First-principles data

At the HSE06@PBE level, AlO6Pb2Ta (#123) (-0.5% biaxial strain in the (001) plane) shows a calculated minimum direct energy gap of 3.040 eV.
According to PBE+D3(BJ), NbWMo2S8 (Imm2) (-1.5% biaxial strain in the (010) plane) has a total energy per atom referenced to zero strain of 7.417 meV per atom and a mean biaxial stress (tension positive) of -4.387 GPa.
At the vdW-DF-cx level, S3Se5Sn3Ti (#156) (-0.5% biaxial strain in the (0001) plane) (remark: doubtful: the k-points may have missed a band edge, or a crossing of bands) shows a calculated VBM–CBM gap of 0.3 eV.
According to PBE+D3(BJ), Al2InN3 (#71) (on the lattice of GaAl2N3) has a m_h* (harmonic average over directions) of 0.681 m0.
At the HSE06@PBE level, Ge3Se4Sn (#6) (+1.5% uniaxial strain along [010], other dimensions held) shows a calculated minimum direct energy gap of 1.288 eV.
Experiment gives TiZrO4 (alloy, Pbcn) at ambient pressure a band gap of 3.65 eV (diffuse reflectance at room temperature). According to DFT-LDA, TiZrO4 (R-3m) (at 10 GPa) has a calculated minimum direct energy gap of 1.809 eV.
According to GGA-PBE, Ti2N2O (Cmc21) (-3% uniaxial strain along [001]) has an electron band mass of 0.98 m0.
At the PBEsol+SOC level, IMgScSe2 (#119) (+1.5% shear strain between [001] and [100]) shows a calculated minimum direct energy gap of 1.685 eV.
At the vdW-DF-C09 level, NaO6ScTi2 (#123) (remark: doubtful) shows an electron band mass of 0.55 m0.
At the PBEsol+U level, NNa2O6V (#155) shows a calculated VBM–CBM gap of 2.1 eV.
At the GGA-PBE level, O8Ti3V (#12) (+5.4% shear strain between [010] and [100]) shows a mean NN distance of 1.930 Å, a shortest V nearest-neighbour distance of 1.896 Å and a maximum first-shell bond length around vanadium of 1.965 Å.
At the AM05 level, CdZnS2 (R3m) (-3% biaxial strain in the (0001) plane) shows a total energy per atom referenced to zero strain of 15.14 meV per atom and a mean biaxial stress (tension positive) of -3.673 GPa.